vdW-DF-cx run on Al (aluminum) in #229 finished: average volume per atom = 17 Å³ per atom [measured: Al (Fm-3m): volume = 16.60 Å³/atom (diffraction)]
GGA-PBEsol run on Ge4MoTi3 in #146, at the lattice parameters of MoMn3Ge4 finished: average DOS within approximately ±0.2 eV of the Fermi level = 0.659 states/eV per atom
GLLB-SC run on Mg2O3Zn in #187, uniaxial [1-100] strain of -1.2% finished: theoretical band gap E_g = 3.9 eV
GGA-PBEsol run on Sr2HfZrO6 in I4/m, -0.8% biaxial strain in the (001) plane finished: average volume per atom = 13 Å³ per atom
MEAM (force field) run on MnFe2Ni in P3m1 finished: B_0 = 167 GPa
GGA-PBE run on O8TiVW2 in #71, -2.4% (001) biaxial strain (remark: not the ground state) finished: distance from vanadium to the furthest atom in its first coordination sphere = 1.939 angstrom, strain perpendicular to the (001) plane = 0.789 %
HSE06@PBE run on Sn2GeSiO8 in Cmmm, +2.4% uniaxial strain along [001], other dimensions held finished: theoretical smallest valence-to-conduction band gap at the same k-point = 2.914 eV
optB88-vdW run on HfS7SeSn3 in #6, uniaxial [100] strain of -1% finished: average volume per atom = 24 Å³ per atom